Benchmark for CaZn2N2 (P-3m1)

Lattice constant a: calculated: revTPSS 3.452 Å; PBE0 3.447 Å; vdW-DF-cx 3.431 Å; PBEsol 3.423 Å; AM05 3.426 Å; r²SCAN 3.443 Å; B3LYP 3.481 Å; HSE06 3.448 Å; RPBE 3.509 Å; SCAN 3.435 Å; LDA 3.383 Å; PBE 3.473 Å; r2SCAN+rVV10 3.43 Å; r2SCAN+D4 3.429 Å | lab: 3.464 Å (powder X-ray diffraction)
Band gap: calculated: r2SCAN+D4 1.18 eV; PBE0 2.52 eV; G0W0 from r2SCAN, on the r2SCAN structure 1.93 eV; an optimally tuned hybrid with spin-orbit coupling, on the r2SCAN structure 1.82 eV; PBEsol 0.78 eV; LAK 1.28 eV; GW (G0W0 from PBE) 1.02 eV; vdW-DF2 0.49 eV; PBE 0.64 eV; LDA 1.00 eV; mTASK, on the r2SCAN structure 1.60 eV; HSE06 1.89 eV; r2SCAN0, on the r2SCAN structure 2.83 eV; SCAN 1.10 eV | lab: 1.9 eV (crystalline CaZn2N2, powder, 300 K, optical absorption); 1.8 eV (trigonal P-3m1, powder, 300 K, diffuse reflectance); 1.92 eV (trigonal, isostructural to CaMg2N2, ceramic, 300 K, photoluminescence); 1.98 eV (trigonal, isostructural to CaMg2N2, ceramic, 10 K, photoluminescence)
Lattice constant c: calculated: HSEsol 5.92 Å; LDA 5.868 Å; vdW-DF3-opt2 5.972 Å; AM05 5.944 Å; PBEsol 5.942 Å; PBE 6.043 Å; SCAN 5.958 Å; r²SCAN 5.977 Å; MS2 5.958 Å; r2SCAN0 5.949 Å; HSE06 5.981 Å; HSE06+D3 5.893 Å; optB88-vdW 6.012 Å; PBE0 5.981 Å | lab: 6.01 Å (powder X-ray diffraction)